First-principles data

cubic PbCsI3 (Pm-3m), constrained to the CsPbBr3 lattice
functional: DFT (LDA)
remark: doubtful: the gap is so narrow that the bands may be crossed or inverted
computed min. direct gap: 0.069 eV

orthorhombic ZrBa2GeO6 (Amm2)
functional: DFT (LDA)
computed min. direct gap: 2.322 eV

ilmenite NbNaO3
functional: HSEsol
computed min. direct gap: 5.580 eV
measured: NbNaO3 (Pbcm): smallest direct gap = 4.45 eV (295 K, spectroscopic ellipsometry)

orthorhombic Mg3CaH8 (Immm), under 4.5 GPa pressure
functional: PBE+D3(BJ)
computed min. direct gap: 3.268 eV